{"compound": "SrBi2O6", "space_group": "P-31m", "lab value": "volume = 15.77 Å³/atom (diffraction)", "method": "r²SCANh", "volume [Å³/atom]": 15.8}
{"compound": "cobaltosic oxide (Co₃O₄)", "space_group": "#227", "lab value": "ordered moment = 3.25 μB (for Co, 4.2 K, Co2+ site)", "method": "revPBE+D3", "remark": "D3 may have made this false", "spin moment of Co [μB]": 2.13}
{"compound": "cobalt monoboride (CoB)", "space_group": "#62", "lab value": "a = 5.25, b = 3.042, c = 3.956 Å (powder X-ray diffraction, on the paper's own axes)", "method": "r²SCAN", "lattice constant a [Å]": 5.115, "lattice constant c [Å]": 3.882}
{"compound": "Zr₂Co", "space_group": "#140", "lab value": "formation enthalpy = -79.19 kJ/mol, or -0.2736 eV/atom (298 K, direct synthesis calorimetry)", "method": "PET-OMat (a learned potential that was trained on PBE), at its own relaxed structure and not DFT's", "formation energy [eV/atom]": -0.26}
{"compound": "tetragonal diplatinum silicide", "lab value": "a = 3.93, c = 5.91 Å (tetragonal)", "method": "B3LYP", "lattice constant a [Å]": 4.000, "lattice constant c [Å]": 6.003}
{"compound": "BiMn2O5", "space_group": "Pbam", "lab value": "a = 7.54, b = 8.534, c = 5.766 Å (diffraction, on the paper's own axes)", "method": "r²SCAN", "lattice constant a [Å]": 7.537, "lattice constant b [Å]": 8.551, "lattice constant c [Å]": 5.734}
{"compound": "α-Bi₂O₂(SeO₃)", "method": "PBE0", "electronic permittivity": 4.24}
{"compound": "CeNiC2", "space_group": "Amm2", "lab value": "a = 3.876, b = 4.548, c = 6.161 Å (orthorhombic CeNiC2 type, 300 K, neutron powder diffraction, on the paper's own axes)", "method": "BLYP", "lattice constant a [Å]": 3.940, "lattice constant b [Å]": 4.585, "lattice constant c [Å]": 6.163}
{"compound": "rocksalt strontium monoxide", "lab value": "zone-centre TO phonon = 227 cm⁻¹", "method": "r²SCANh", "TO phonon at Γ [cm⁻¹]": 218}
{"compound": "KEuPSe₄", "space_group": "#11", "system": "lattice parameters and atomic positions from r2SCAN+rVV10", "lab value": "optical gap = 1.88 eV (at an unstated temperature)", "method": "r²SCAN0", "theoretical least direct gap [eV]": 2.59}
{"compound": "chalcopyrite cadmium germanium diphosphide", "space_group": "#122", "lab value": "volume = 22.15 Å³/atom (diffraction)", "method": "r²SCAN0", "volume [Å³/atom]": 22.1}
{"compound": "Ca2CuO3", "space_group": "Immm", "lab value": "a = 3.259, b = 3.779, c = 12.239 Å (diffraction, on the paper's own axes)", "method": "r²SCANh", "lattice constant a [Å]": 3.241, "lattice constant b [Å]": 3.761, "lattice constant c [Å]": 12.164}
{"compound": "beta-lithium metagallate", "lab value": "volume = 10.75 Å³/atom (diffraction)", "method": "HSE06", "volume [Å³/atom]": 10.8}
{"compound": "natrotantite (Na₂Ta₄O₁₁)", "system": "r²SCAN-relaxed geometry", "lab value": "band gap = 4.1 eV (powder, UV-vis diffuse reflectance)", "method": "QSGW", "theoretical band gap [eV]": 6.54}
{"compound": "KCu3S2", "space_group": "C2/m", "system": "on the r2SCAN structure", "lab value": "band gap = 1.46 eV (powder, UV-vis absorption)", "method": "CAM-B3LYP", "theoretical band gap [eV]": 4.29}
{"compound": "CdI2-type magnesium diiodide", "method": "r²SCAN+rVV10, corrected for spin-orbit coupling", "theoretical band gap [eV]": 3.75}
{"compound": "beryllonite (sodium beryllium phosphate)", "space_group": "#14", "method": "r²SCAN", "electronic permittivity": 2.43}
{"compound": "zincblende boron monophosphide", "space_group": "#216", "lab value": "formation enthalpy = -115.5 kJ/mol (cubic, 298 K)", "method": "r²SCAN", "formation energy [eV/atom]": -0.48}
{"compound": "bismuthyl iodate (BiO(IO₃))", "space_group": "#29", "lab value": "volume = 14.96 Å³/atom (296 K, diffraction)", "method": "SCAN", "volume [Å³/atom]": 14.9}
{"compound": "Nd₃Ni₁₃B₂", "space_group": "#191", "lab value": "volume = 13.14 Å³/atom (diffraction)", "method": "LDA", "volume [Å³/atom]": 12.4}
{"compound": "Ba₂ZrS₄", "space_group": "#139", "method": "r²SCAN", "theoretical least direct gap [eV]": 1.12}
{"compound": "half-Heusler ZrCoSb", "lab value": "longitudinal speed of sound = 5.545 km/s (polycrystal, 96% dense, ultrasonic pulse-echo), transverse speed of sound = 3.12 km/s (give or take 0.22, at room temperature, by ultrasonic pulse-echo, on a polycrystal), Debye temperature = 392 K (polycrystal, from elastic constants, from speeds of sound)", "method": "vdW-DF3-opt2", "longitudinal speed of sound [km/s]": 5.54, "transverse speed of sound [km/s]": 3.14, "Debye temperature [K]": 392}
{"compound": "germanium (Ge)", "lab value": "zone-centre LO phonon = 300 cm⁻¹ (diamond, degenerate with TO)", "method": "HSE06", "highest phonon at Γ with LO-TO splitting [cm⁻¹]": 303}
{"compound": "RbInS₂", "space_group": "#15", "method": "r²SCAN", "cohesive energy [eV per atom]": 3.44}